Simulation summary

[HSE] NaInTe2 in I4/mcm: cell volume per atom = 31.6 A^3/atom; vs observed: volume = 31.53 Å³/atom (diffraction)